DFT results

Crystal; Symmetry; Case; Theory; Cell volume per atom [Å³ per atom]; experiment
In4GaAlN6; P3m1; -1% uniaxial strain along [11-20]; DFT-LDA; 13.6; -
Sb1 Se5 Ta1; I4mm; -; GGA-PBEsol; 44.7; -
Mg1 O4 Pt1 V1; Imma; -; PBE+U; 11.8; -
4H-zinc sulfide; -; -; PET-OMat-S (machine-learned potential); 20.2; volume = 19.81 Å³/atom (4-layer polytype, diffraction)
In2GaS3; Immm; -1.5% biaxial strain in the (001) plane; PET-OMat-S (machine-learned potential); 21.6; -
SnP; I4mm; -; GGA-PBEsol; 21.6; -
Ag1 Al6 Cu1; P4/mmm; (001) biaxial strain, ε = +1.6%; DFT-LDA; 15.5; -
B2 F8 Li1 Na1; Amm2; (010) biaxial strain, ε = +1%; GGA-PBEsol; 11.5; -
B1 silver chloride; -; (110) biaxial strain, ε = +3%; RPBE; 24.6; unstrained AgCl (Fm-3m): volume = 21.33 Å³/atom (diffraction)
Ca5 O6 Zn1; P-6m2; -; r²SCAN; 15.7; -
Ge1 N4 Si1 Zn2; Pc; -; GGA-PBEsol; 10.8; -
I2 Mo1 P2 W1; Pmc2_1; ε_[001] = +2%, uniaxial; rev-vdW-DF2; 22.4; -
Nd1 O6 Pb1 Ta1 Zn1; F-43m; under 20 GPa pressure; GGA-PBE; 11.8; -
bismuth selenobromide (BiSeBr); Pnma; -; r2SCAN+D3(BJ); 30.0; -
Mo1 S2 Se2 Ta1; P-6m2; -; PBE+D3(BJ); 19.3; -
Ba2 Hf2 O5 S1; Pmmm; -; GGA-PBE; 16.7; -
ordered W0.5Mo0.5S3; P4/mmm; -; revPBE; 26.0; -
hexagonal lithium antimonide; P6_3/mmc; -; DFT-LDA; 18.4; volume = 19.88 Å³/atom (diffraction)
Bi1 Ge1 Sb1 Te4; I-4m2; -; DFT-LDA; 31.2; -
C3 Ge2 Sn2 V3; P3m1; -; MACE-MPA-0 (machine-learned potential); 16.5; -
sodium yttrium fluoride (NaYF4); R-3m; ε_[0001] = +1.5%, uniaxial; rVV10; 14.2; -
Mg2 S1 Se5 Zn4; P3m1; (0001) biaxial strain, ε = -0.8%; PW91; 23.8; -
Hf3Zr5N8; P-6m2; +0.75% uniaxial strain along [0001]; DFT-LDA; 11.5; -
InGaN2; P3m1; +1.5% biaxial strain in the (10-10) plane; PET-MAD-S 1.6 (machine-learned potential); 13.7; -
Hg1 S1 Se1 Zn1; P3m1; -; r²SCAN; 24.3; -
C5 Si3 Ti2; R3m; -; DFT-LDA; 11.1; -
Ga2 Ge2 Te5; P-3m1; -; r2SCAN+rVV10; 26.9; -
C1 N1 Nb2; R-3m; (10-10) biaxial strain, ε = +0.5%; SevenNet-0 (machine-learned potential); 11.4; -
Ni1 Pt1 Ru2; P-6m2; -; PET-OMat-S (machine-learned potential); 13.6; -
Br1 I1 Na6 O2; P4/mmm; (100) biaxial strain, ε = +1%; GGA-PBE; 20.7; -
In4PAsSb2; P3m1; -2.25% biaxial strain in the (0001) plane; r²SCAN; 30.1; -
Ni1 Pd2 Pt1; Pmm2; -; GGA-PBEsol; 13.8; -